{"formula": "delafossite CuScO2", "sg": "No. 166", "case": "[1-100] axis strained uniaxially by -1.6%", "xc": "DFT (r2SCAN)", "computed E_g [eV]": 2.4, "expt.": "unstrained CuScO2 (3-layer polytype, R-3m): optical gap = 3.88 eV (powder, UV-vis absorption spectra)"}
{"formula": "Ga2BaSe4", "sg": "No. 66", "xc": "LC-ωPBE", "computed E_g [eV]": 7.5}
{"formula": "SrCd2O3", "sg": "No. 164", "xc": "HSE12", "computed E_g [eV]": 2.6}
{"formula": "VTa3N2", "sg": "No. 156", "xc": "hybrid DFT (HSE06)", "computed E_g [eV]": 0.0}
{"formula": "CoCuSr2Si2", "sg": "No. 115", "xc": "HSE12s", "computed E_g [eV]": 0.0}
{"formula": "Al2Sc2YN5", "sg": "No. 139", "xc": "LAK", "computed E_g [eV]": 0.6}
{"formula": "Zr3Y", "sg": "No. 187", "xc": "DFT (LDA)", "computed E_g [eV]": 0.0}
{"formula": "InIr7", "sg": "No. 225", "xc": "r2SCAN+rVV10", "computed E_g [eV]": 0.0}
{"formula": "SnScTe", "sg": "No. 129", "case": "under 4 GPa", "xc": "r2SCAN+SOC", "computed E_g [eV]": 0.0}
{"formula": "strontium orthostannate", "sg": "No. 55", "xc": "HISS", "computed E_g [eV]": 5.1, "expt.": "Sr2SnO4 (Cmce): optical gap = 4.6 eV (roughly, at an unstated temperature, by optical absorption)"}
{"formula": "2H-tin disulfide", "sg": "No. 164", "xc": "mTASK", "computed E_g [eV]": 2.5, "expt.": "band gap = 2.3 eV (hexagonal)"}
{"formula": "SiO2", "sg": "C2221", "xc": "hybrid DFT (HSE06)", "computed E_g [eV]": 7.5, "expt.": "SiO2 (phase not stated): band gap = 9.0 eV (300 K)"}
{"formula": "WRu2Pt", "sg": "P4/mmm", "xc": "hybrid DFT (HSE06)", "computed E_g [eV]": 0.0}
{"formula": "Zn5CdS4Se2", "sg": "No. 156", "case": "applied [11-20]–[1-100] shear of +2.25%", "xc": "hybrid DFT (HSE06)", "computed E_g [eV]": 1.8}
{"formula": "WNi4", "sg": "I4/m", "case": "-2% uniaxial strain along [100]", "xc": "DFT (r2SCAN)", "computed E_g [eV]": 0.0}
{"formula": "Co2NiGe2", "sg": "R3m", "case": "-1.6% uniaxial strain along [11-20]", "xc": "hybrid DFT (HSE06)", "computed E_g [eV]": 0.0}